DFT results

According to DFT-r2SCAN, Ra<sub>2</sub>TiSnO<sub>6</sub> in P6<sub>3</sub>mc has a computed electronic band gap of 3.23 eV.

At the DFT-r2SCAN level, K<sub>2</sub>Si<sub>2</sub>O<sub>5</sub> in C2/c shows a computed electronic band gap of 4.07 eV.

According to DFT-HSE06, Na<sub>2</sub>SrIn<sub>2</sub>O<sub>5</sub> in Cm has a computed electronic band gap of 3.45 eV.

According to DFT-HSE06, LaBi<sub>2</sub>O<sub>4</sub>Br in P4/mmm has a computed electronic band gap of 2.08 eV.

According to optB86b-vdW, TeI<sub>3</sub>Br in Immm has a computed electronic band gap of 0.23 eV.

According to r2SCAN+rVV10, D022 NbPd<sub>3</sub> in I4/mmm has a computed electronic band gap of 0.00 eV.

According to DFT-HSE06, half-Heusler ScRhTe has a computed electronic band gap of 1.01 eV.

According to DFT-r2SCAN, BaPdGe in P2<sub>1</sub>3 has a computed electronic band gap of 0.00 eV.

According to DD-r2SCANH, Li2O in Fm-3m has a computed electronic band gap of 8.83 eV. In the lab, it shows a band gap of 8.0 eV.

According to DFT-HSE06, NaSnS in P-3m1 has a computed electronic band gap of 0.09 eV.

According to DFT-HSE06, CaMgCdBr6 in P312 has a computed electronic band gap of 4.61 eV.

At the DFT-HSE06 level, CsPbSb in Imm2 shows a computed electronic band gap of 0.90 eV.

According to DFT-HSE06, Pd3P2S8 in P-3m1 has a computed electronic band gap of 2.65 eV. Measurements on it find an optical gap of 2.2 eV (approximate value).

At the DFT-HSE06 level, Ba<sub>2</sub>RhPaO<sub>6</sub> in Fm-3m shows a computed electronic band gap of 3.80 eV.

At the r2SCAN+rVV10 level, alpha-KHF<sub>2</sub> in I4/mcm shows a computed electronic band gap of 8.01 eV.

According to DFT-HSE06, K<sub>5</sub>V<sub>3</sub>F<sub>20</sub> in P2<sub>1</sub>/c has a computed electronic band gap of 3.51 eV.

At the DFT-r2SCAN level, Cd5Ti7SnO20 in P1 shows a computed electronic band gap of 1.00 eV.

At the DFT-HSE06 level, Li<sub>3</sub>VS<sub>4</sub> in I-42m shows a computed electronic band gap of 2.62 eV.

At the DFT-HSE06 level, Sr<sub>2</sub>Mg<sub>2</sub>AgP<sub>3</sub> in P6<sub>3</sub>/mmc shows a computed electronic band gap of 0.93 eV.

According to DFT-HSE06, CsGeIBr<sub>2</sub> in P2<sub>1</sub>2<sub>1</sub>2<sub>1</sub> has a computed electronic band gap of 3.36 eV.

At the DFT-HSE06 level, Cs3ReN3 in C2/m shows a computed electronic band gap of 1.82 eV.

According to DFT-r2SCAN, Zr5AlSb3 in P63/mcm has a computed electronic band gap of 0.00 eV.

At the GW (G0W0 from r2SCAN) level, KBO<sub>2</sub> in R-3c shows a computed electronic band gap of 7.75 eV.

According to DD-RSH-CAM with spin-orbit coupling, CsSbS2 in C2/c has a computed electronic band gap of 3.37 eV.

At the DFT-HSE06 level, SbSeBr in Pnma shows a computed electronic band gap of 1.92 eV. Measurements on SbSeBr (Pnma) find a band gap of 1.92 eV (single crystal, photoconductivity spectrum).

According to DFT-HSE06, SbSCl in P4/nmm has a computed electronic band gap of 0.24 eV.

At the DFT-HSE06 level, NaHg<sub>2</sub>ScO<sub>4</sub> in P2/m shows a computed electronic band gap of 3.52 eV.

At the DFT-HSE06 level, K<sub>2</sub>ZrS<sub>2</sub>F<sub>2</sub> in C2/m shows a computed electronic band gap of 2.63 eV.

At the DFT-HSE06 level, Ge3Cl4F4 in C2 shows a computed electronic band gap of 3.74 eV.

At the DFT-HSE06 level, hexagonal GeSb4Te7 in P-3m1 shows a computed electronic band gap of 0.55 eV. When GeSb4Te7 (amorphous) is measured, the optical gap is 0.5 eV (film, optical transmission).

According to DFT-r2SCAN, TiTa<sub>2</sub>C<sub>2</sub> in R-3m has a computed electronic band gap of 0.00 eV.

According to DD-r2SCANH with spin-orbit coupling, K<sub>2</sub>TeBr<sub>2</sub>Cl<sub>4</sub> in I4/m has a computed electronic band gap of 3.80 eV.